Computed values

DFT-PBE predicts that a (0001) film of K (about 8 Å thick, with Cs for the outermost K) has a vacuum work function of 2.09 eV.

DFT-PBEsol gives the (010) surface of YSc5N6 [Cmmm] (13.6 Å film) a vacuum work function of 3.85 eV.

DFT-PBE gives the (001) surface of WCoB [Pnma] (13.1 Å film) a vacuum work function of 4.15 eV.

DFT-PBE predicts that a (110) film of Ni (roughly 9 Å in thickness, outermost Ni sites occupied by Pt) has a vacuum work function of 5.28 eV.

PBE+D3(BJ) predicts that a sheet of trigonal Te₂Zr [P3̄m1, no. 164] (1L nanosheet) has a vacuum work function of 4.83 eV.

DFT-r2SCAN predicts that a (100) film of ordered W₀.₅Mo₀.₅Si₂ (film thickness ca. 8 Å, Miller indices {001} referred to the underlying tetragonal lattice) has a vacuum work function of 4.62 eV.

DFT-PBE gives monoclinic Au₂CuPt₃ (100) [C2/m, no. 12] (film 4.3 angstroms in thickness) a vacuum work function of 5.42 eV.

DFT (LDA) predicts that orthorhombic FeNi₂Pt (110) [Pmmm, no. 47] (film 6.3 angstroms in thickness) has a vacuum work function of 5.41 eV.

DFT-PBE gives a sheet of Co2I3Cl (remark: doubtful) a vacuum work function of 5.46 eV.

DFT-PBEsol gives 3R-CaSi₂ (101̄1) [R3̄m, no. 166] (film 12.9 angstroms in thickness) a vacuum work function of 3.93 eV.

DFT-PBE gives cubic CSi₂ (001) [Fd3̄m, no. 227] (film 4.0 angstroms in thickness) a vacuum work function of 4.14 eV.

DFT-PBE predicts that cubic Bi₂Pt (001) (film 10.1 angstroms in thickness) has a vacuum work function of 4.14 eV.

DFT-r2SCAN predicts that the (010) surface of VWSi4 [Cmmm] (15.6 Å film) has a vacuum work function of 4.41 eV.

DFT (LDA) predicts that cubic GePb (110) [F4̄3m, no. 216] (film 6.8 angstroms in thickness) has a vacuum work function of 4.67 eV.

Experimentally, the (111) surface of Fe (Im-3m) has a work function of 4.81 eV ((111) face). PW91 gives bcc Fe (111) (film 4.9 angstroms in thickness) a vacuum work function of 3.47 eV.

DFT-PBEsol predicts that tetragonal NbRh (110) [P4/mmm, no. 123] (film 8.0 angstroms in thickness) has a vacuum work function of 4.47 eV.

vdW-DF-cx gives the (11-20) surface of Al4C2Si [R-3m] (5.3 Å film) a vacuum work function of 4.15 eV.

DFT-PBE predicts that trigonal C₃HfTa₂ (101̄0) [P3̄m1, no. 164] (film 11.0 angstroms in thickness) has a vacuum work function of 4.43 eV.

DFT-PBEsol predicts that a (111) film of GdPt3 (about 9 Å thick) has a vacuum work function of 4.29 eV.

As measured, the (001) surface of Mo (Im-3m) has a work function of 4.53 eV (bcc, single crystal, (001) face). DFT-PBE predicts that body-centered cubic Mo (001) (film 11.1 angstroms in thickness) has a vacuum work function of 3.89 eV.

rev-vdW-DF2 gives a (110) film of RuIrSi2 (about 15 Å thick, with Ni for the outermost Ru) a vacuum work function of 5.08 eV.

DFT-PBEsol gives trigonal Co₂NiSi₆ (112̄0) [P3̄m1, no. 164] (film 5.6 angstroms in thickness) a vacuum work function of 4.90 eV.

When NiSi (Pnma) is measured, the work function is 4.82 eV. DFT-PBE predicts that orthorhombic NiSi (100) [Pnma, no. 62] (film 10.3 angstroms in thickness) has a vacuum work function of 4.82 eV.

PBE+D3(BJ) predicts that a sheet of monoclinic AlSe₂Te₂V [Pm, no. 6] (2 monolayers) (remark: doubtful) has a vacuum work function of 5.23 eV.